Computed values

## FeF2 [P42/mnm]
DFT (PBEsol) results
density: 4.394 g/cm³
mean nearest-neighbour distance: 1.970 Å
cell parameter a: 4.633 Å
c-axis length: 3.304 Å
average Fe-site bond length (6 nearest neighbors): 2.061 Å
experimental value: density 4.28 g/cm³ (rutile), a = 4.7 Å (tP6)

## AlIn3P2As2 [Cm], (100)-plane biaxial strain: +3%
DFT-LDA results
remark: doubtful: the gap is so narrow that the bands may be inverted
electron effective mass m*: 0.03 m0

## TiLa2MgO6 [R-3], same cell size and shape as MgLa2WO6
DFT (PBE) results
mean nearest-neighbour distance: 2.091 Å
average Ti-site bond length (6 nearest neighbors): 1.987 Å

## Ga6CrLaLu [F-43m]
PET-OMat-S (machine-learned potential) results
compression modulus: 78 GPa

## Zr4CN3 [Cmmm]
DFT (r2SCAN) results
density: 7.054 g/cm³
mean nearest-neighbour distance: 2.300 Å
cell parameter a: 6.537 Å
cell length b: 9.236 Å
c-axis length: 3.267 Å
average Zr-site bond length (6 nearest neighbors): 2.310 Å

## ZrMg2SiO6 [R3]
SevenNet-0 (machine-learned potential) results
remark: without LO-TO splitting
highest optical phonon frequency at Γ: 681 cm^-1

## SnPbBa2O6 [I4/m], under an applied pressure of 6 GPa
HSE06@PBE results
theoretical VBM–CBM gap: 1.43 eV

## VLaO3 [Pm-3m]
MACE-MPA-0 (machine-learned potential) results
remark: not the ground state
average volume per atom: 12.4 A^3/atom
experimental value: volume 11.96 Å³/atom (diffraction)

## TaWV2 [Fm-3m]
vdW-DF results
heat of formation: -0.02 eV atom⁻¹

## Zn5S3Se2 [R3m], uniaxially strained by -2.4% along [1-100]
PET-OMat-S (machine-learned potential) results
average volume per atom: 21.3 A^3/atom

## TiSiO4 [Cmmm], same cell size and shape as SnSiO4
DFT (PBEsol) results
remark: without LO-TO splitting
highest optical phonon frequency at Γ: 752 cm^-1

## Mo [Im-3m]
DFT (PBEsol) results
density: 10.36 g/cm³
mean nearest-neighbour distance: 2.714 Å
cell parameter a: 3.134 Å
average Mo-site bond length (8 nearest neighbors): 2.714 Å
experimental value: density 10220 kg/m³ (>99% pure), a = 3.14 Å